Calculated properties

1. chalcopyrite ZnSiAs₂ [I4̄2d]: GW (G0W0@HSE06) theoretical E_gap 1.85 eV; vs measured: band gap = 1.7 eV (chalcopyrite, 298 K)
2. SeS [P2₁2₁2₁], Cl_Se (site 2 of 2), site fraction 1/16: vdW-DF2 (remark: doubtful: it includes the strain energy of another functional's geometry) substitution energy -0.01 eV
3. L12 Cu₃Pt, (1 1 1) facet, 10.6 Å thick film: AM05 vacuum work function 5.00 eV
4. TiZr₄HfN₆ [Pm], B_N (next to 2 Ti and 4 Zr), site fraction 1/12: r2SCAN+D3(BJ) DOS within ~0.4 eV of EF 0.318 states/eV per atom
5. AuRh₄La₂As₃ [P4̄m2], La_Rh[0] (site 2 of 3), 30-atom simulation cell: r2SCAN+SOC (remark: doubtful: the average over energy may be far from the value at the Fermi level itself, and can even change the other way) DOS within ~0.4 eV of EF 0.490 states/eV per atom
6. β-GaTe, Pd_Ga, site fraction 1/16: SG4 DOS within ~0.4 eV of EF 0.166 states/eV per atom
7. xifengite (Fe₅Si₃), Pt_Fe (15-fold site), site fraction 1/20: PBEsol substitution energy -0.27 eV
8. Au₂Nb [Cmcm]: PBEsol average volume per atom 16.9 A^3/atom; vs measured: Au2Nb (P6/mmm): volume = 16.69 Å³/atom (diffraction)
9. MoCu₂Br₆ [R3̄]: rVV10 (remark: without LO-TO splitting) highest Γ-point phonon frequency 214 cm^-1
10. W₂N [P6₃/mmc], v_W[0], 24-atom simulation cell: r2SCAN+SOC DOS within ~0.4 eV of EF 0.479 states/eV per atom
11. Au₂CaSr₂ [P4/mbm], v_Au[0], 40-atom cell, μi = μi(pure element): PBEsol E_form 1.60 eV
12. Sn₂GeSiO₈ [P2/m]: GW (G0W0@r2SCAN) theoretical E_gap 3.90 eV
13. TiSiGe [Fdd2], (0 1 0) facet, 4.3 Å thick film: PET-OMat-S (machine-learned potential) surface formation energy 1.39 J/m²
14. LiH₂N, Ni_Li in a sheet, doped with 8.33% nickel: LDA net spin magnetization integrated over the cell 1 μB, maximum atom-resolved spin moment 0.898 μB
15. wolframite-type MoMgO₄, Na_Mo, site fraction 1/4: r2SCAN+rVV10 (remark: doubtful: it includes the strain energy of another functional's geometry) substitution energy 12.10 eV
16. K2IrF6 [P-3m1]: SOGGA maximum atom-resolved spin moment 0.686 μB